First-principles data

PBE+D3(BJ) run on beta-cesium chloride, pressure: 3 GPa finished: atomic volume = 36.5 Å^3/atom [measured: CsCl (Fm-3m) at ambient pressure: volume 43.24 Å³/atom (diffraction)]
PET-MAD-S 1.6 (machine-learned potential) run on rock-salt HfN [Fm-3m], on the lattice of ScN finished: polycrystalline P-wave velocity = 5.673 km/s, polycrystalline transverse sound velocity = 3.128 km/s, θD from the mean sound velocity = 463.5 K [measured: unstrained HfN (Fm-3m): Debye temperature 421 K (calorimetric)]
PBE run on TbCoSn [Pnma, no. 62] finished: atomic volume = 20.5 Å^3/atom
PBE run on Nb2S5 [C2/m, no. 12] finished: total DOS at the Fermi energy = 0.025 states/eV per atom
PET-OMat-S (machine-learned potential) run on HfNbCN [P4/mmm, no. 123] finished: stiffness matrix element C44 = 144.8 GPa, Voigt-Reuss-Hill Poisson ratio ν_VRH = 0.237, polycrystalline P-wave velocity = 6.771 km/s, polycrystalline transverse sound velocity = 3.973 km/s, θD from the mean sound velocity = 577.8 K
PBEsol run on PbBi2SnO6 [P4/mmm, no. 123], pressure: 1.5 GPa finished: near-Fermi-level density of states (DOS, window half-width ≈ 0.2 eV) = 0.153 states/eV per atom
LDA run on Pd4Au3Ag2Cd3 [P-3m1] finished: theoretical energy band gap = 0.00 eV
PBEsol run on NiCuAl2 [Imm2, no. 44], +1% axial strain in the [001] direction finished: atomic volume = 12.7 Å^3/atom
PBE run on Co [Fm-3m] finished: atomic volume = 10.8 Å^3/atom [measured: volume 11.17 Å³/atom (diffraction)]
PBE run on TaAg3 [Pm-3m, no. 221], -3% axial strain in the [111] direction (remark: doubtful) finished: elastic strain energy = 5.492 meV per atom
HSE06 run on ScGe2SbS5 [P3m1, no. 156] finished: theoretical min. direct gap = 1.095 eV
LDA run on ordered In0.5Ga0.5Se [P-6m2, no. 187] finished: average electron effective mass = 0.07 m0
SevenNet-l3i5 (machine-learned potential) run on TaNbP2 [Pmmn] finished: formation enthalpy = -0.69 eV per atom
PBEsol run on Nb2Cr2CN [P4mm, no. 99] finished: atomic volume = 11.1 Å^3/atom
rev-vdW-DF2 run on NbC (niobium carbide) [R3m, no. 160] finished: near-Fermi-level density of states (DOS, window half-width ≈ 0.2 eV) = 0.435 states/eV per atom, Fermi-surface average of vF = 3.005 10⁵ m/s
PBEsol+U run on zinc aluminate spinel [Fd-3m, no. 227], -1.2% biaxial strain parallel to (001) finished: theoretical min. direct gap = 4.395 eV
PBE+D3(BJ) run on ordered NbS0.25Se1.75 [P3m1, no. 156], -3% (0001) biaxial strain, out-of-plane dimension fixed finished: average nearest-neighbor distance = 2.547 Å, shortest Nb–neighbor distance in the first coordination shell = 2.447 Å, maximum first-shell bond length around niobium = 2.576 Å
PBE run on Bi3SbTe6, two-dimensional (2D) nanosheet finished: ionisation energy = 5.32 eV
LAK run on Hf3Ru3BiAs2 [P3, no. 143], +4.5% biaxial strain parallel to (0001) finished: near-Fermi-level density of states (DOS, window half-width ≈ 0.2 eV) = 0.656 states/eV per atom
LDA run on La2Co2O3Se2 [I4/mmm, no. 139], ferromagnetic (101) planes stacked antiferromagnetically finished: theoretical energy band gap = 0.00 eV [measured: La2Co2O3Se2 (I4/mmm): optical gap 1.4 eV (powder, absorption onset)]
r2SCAN run on GeBiSbTe4, two-dimensional (2D) nanosheet (remark: doubtful: it includes the strain energy of another functional's geometry) finished: formation enthalpy = -0.11 eV per atom
PBEsol run on δ′-Ti2N [I41/amd] finished: formation enthalpy = -1.48 eV per atom [measured: Ti2N (P42/mnm): formation enthalpy -397.4 kJ/mol, or -1.373 eV/atom (handbook value quoted as experimental)]
MACE-MPA-0 (machine-learned potential) run on ScB2N3 [Cm, no. 8] finished: formation enthalpy = -1.14 eV per atom
PBE run on Ti4AlC2Sn [P-6m2, no. 187] finished: near-Fermi-level density of states (DOS, window half-width ≈ 0.2 eV) = 0.351 states/eV per atom